PBEsol run on YVO4 in I41/amd, Cr substituting for V, 1 in 8 finished: calculated largest gap near EF = 2.411 eV, calculated electronic gap between occupied and empty levels = 0.000 eV; vs expt.: undoped YVO4 (zircon, I41/amd): band gap = 3.8 eV (single crystal, optical absorption and reflectance)
PBEsol run on hexagonal K2AgCuTe2 in P-6m2, hexagonal finished: calculated largest gap near EF = 0.381 eV, calculated electronic gap between occupied and empty levels = 0.381 eV
HSE06 run on orthorhombic copper zinc silicon sulfide in Pmn21, orthorhombic, point defect Pb_Zn, substitution level 1/4 finished: calculated largest gap near EF = 2.666 eV, calculated electronic gap between occupied and empty levels = 2.666 eV; vs expt.: undoped Cu2ZnSiS4 (wurtz-stannite, Pmn21): band gap = 2.99 eV (indirect, E perpendicular to c, extrapolated to 0 K)
HSE06 run on monoclinic ordered K1.5Na0.5AuSb in Pm, monoclinic, point defect Hg_Au, substitution level 1/8 finished: calculated largest gap near EF = 0.739 eV, calculated electronic gap between occupied and empty levels = 0.000 eV
DD-RSH-CAM run on AgNCO in P21/m, Cl substituting for O, 1 in 8 finished: calculated largest gap near EF = 3.170 eV, calculated electronic gap between occupied and empty levels = 1.411 eV, net spin magnetic moment per cell = 1 μB, maximum site-projected spin moment = 0.281 μB
HSE06 run on Cd2HgSe3 in R3, Mg substituting for Cd (site 2 of 2), 1 in 8 finished: calculated largest gap near EF = 1.055 eV, calculated electronic gap between occupied and empty levels = 1.055 eV
GW (G₀W₀@r²SCAN) run on cubic zinc telluride, point defect Rh_Zn, substitution level 1/16 (remark: doubtful) finished: calculated largest gap near EF = 0.998 eV; vs expt.: undoped ZnTe (sphalerite, F-43m): band gap = 2.25 eV (at Γ)
HSE06 run on rhombohedral Ca3Gd4O9 in R3, rhombohedral, point defect Sr_Ca (site 3 of 3), substitution level 1/6 finished: calculated largest gap near EF = 4.962 eV, calculated electronic gap between occupied and empty levels = 4.962 eV, net spin magnetic moment per cell = 56 μB, maximum site-projected spin moment = 6.918 μB
DD-r²SCANH run on monoclinic ordered In0.5Ga0.125Al0.375P in Cm, monoclinic, neutral point defect V_In (site 3 of 3), 32-atom supercell (remark: doubtful: the moment doesn't fit the electron count, so bands are partly filled on this k-mesh) finished: calculated largest gap near EF = 0.661 eV, calculated electronic gap between occupied and empty levels = 0.000 eV, net spin magnetic moment per cell = 0.500 μB, maximum site-projected spin moment = 0.051 μB
HSE06 run on monoclinic ordered Cd0.125Hg0.125Zn0.75Te in Cm, monoclinic, neutral point defect Zn_i, 32-atom supercell finished: calculated largest gap near EF = 0.995 eV, calculated electronic gap between occupied and empty levels = 0.995 eV
DD-r²SCANH run on stannite Cu2CdSiTe4 in I-42m finished: calculated largest gap near EF = 1.232 eV, calculated electronic gap between occupied and empty levels = 1.232 eV
HSEsol run on tetragonal ordered SrZr0.5Ti0.5O3 in I4/m, tetragonal, neutral point defect V_Sr, 30-atom supercell (remark: doubtful: the moment doesn't fit the electron count, so bands are partly filled on this k-mesh) finished: calculated largest gap near EF = 3.591 eV, calculated electronic gap between occupied and empty levels = 0.000 eV, net spin magnetic moment per cell = 0.998 μB, maximum site-projected spin moment = 0.106 μB